Computed values

Task: estimate the SevenNet-0+D3(BJ) (machine-learned potential) result for LiInSn₂O₆ (space group #146).
Answer: elastic stiffness coefficient c44 67.65 GPa, isotropic Poisson ratio (VRH) 0.297, isotropic aggregate V_P 5.963 km/s, isotropic aggregate V_S 3.205 km/s and θ_D from elastic constants 466.8 K

When MgMoO4 (C2/m) is measured, the optical gap is 4.97 eV (the energy at which the edge's Urbach tails converge, from 100 to 500 K, by optical absorption, on a single crystal).
Q: What does HSE06 give for wolframite-type MgMoO4 (space group P2/c)?
A: The calculated lowest direct band-gap energy E_dir is 3.950 eV.

Task: estimate the r2SCAN+D3(BJ) result for Hg₄Br₅ClI₂ (space group #42) (remark: doubtful: the cell and its end members may not have kept one structure).
Answer: energy relative to the composition-weighted average of Hg₂Br₃I and Hg₂Cl₃I in their Pmm2 forms 1.261 meV/atom

Q: What does PET-MAD-S 1.6+D3(BJ) (machine-learned potential) give for BeZnTe₂ (space group #31)?
A: The ΔH_f is -0.50 eV per atom.

Q: What does SevenNet-l3i5 (machine-learned potential) give for Sc₃AgAl₂ (space group #123)?
A: The arithmetic mean of the Voigt and Reuss shear moduli is 15.91 GPa, the Hill-averaged Young's modulus is 44.54 GPa, the elastic stiffness coefficient c11 is 88.90 GPa, the elastic stiffness coefficient c12 is 64.45 GPa, the elastic stiffness coefficient c13 is 73.40 GPa and the elastic stiffness coefficient c33 is 73.71 GPa.

Experiment gives unstrained ZnS0.5Te0.5 (alloy) a band gap of 2.36 eV.
Task: estimate the GW (G0W0@HSE06) result for Zn₂STe (space group #156) (+3% uniaxial strain along [11-20], other dimensions held).
Answer: calculated band gap E_g 1.66 eV

Task: estimate the PET-OMAD-S (machine-learned potential) result for SnSi5 (space group Cmc21).
Answer: arithmetic mean of the Voigt and Reuss shear moduli 36.77 GPa, Hill-averaged Young's modulus 93.18 GPa, isotropic Poisson ratio (VRH) 0.267, H_V (empirical estimate) 5.552 GPa, isotropic aggregate V_P 6.163 km/s and isotropic aggregate V_S 3.474 km/s

Task: estimate the SevenNet-l3i5 (machine-learned potential) result for ZrAuZn₄ (space group #191).
Answer: wavenumber of the lowest-lying optical phonon at the Brillouin zone centre (negative if imaginary) 52.79 cm^-1

In experiments on KCuC2 (P42/mmc), the highest zone-centre phonon is 1959 cm⁻¹ (powder, Raman).
Q: What does r2SCAN give for KCuC2 (space group P42/mmc) (remark: without LO-TO splitting)?
A: The maximum zone-center phonon frequency (no LO-TO splitting) is 2004 cm^-1.

Task: estimate the PBEsol result for Sr₂Ca₂Mg₂AsP₃ (space group #8).
Answer: ΔH_f -1.10 eV per atom

Task: estimate the LDA result for Na₂TlInCl₄ (space group #10) (remark: doubtful: it includes the strain energy of another functional's geometry).
Answer: ΔH_f -1.42 eV per atom

Task: estimate the r2SCAN result for SrCaSSe (space group #160).
Answer: a-axis lattice constant 4.237 angstrom, lattice constant c 20.79 angstrom, mass per unit volume 3.680 g/cm^3 and avg. NN distance r_NN 2.956 angstrom

Task: estimate the LDA result for Si₆SnC₂Ge₃ (space group #42).
Answer: ΔH_f 0.31 eV per atom

Q: What does LAK give for MgZrCo₄ (space group #216)?
A: The near-Fermi-level density of states (DOS, window half-width ≈ 0.2 eV) is 0.922 states/eV per atom, the spin polarization near the Fermi level is -56.96 % and the max. atomic spin moment m_s is 1.829 Bohr magnetons.

Task: estimate the PBEsol result for La₂PtSe (space group #166) (remark: without LO-TO splitting).
Answer: maximum zone-center phonon frequency (no LO-TO splitting) 152 cm^-1

Q: What does HSE06 give for Sb₄BNAs₄ (space group #82)?
A: The atomic volume is 22.1 Å³ per atom.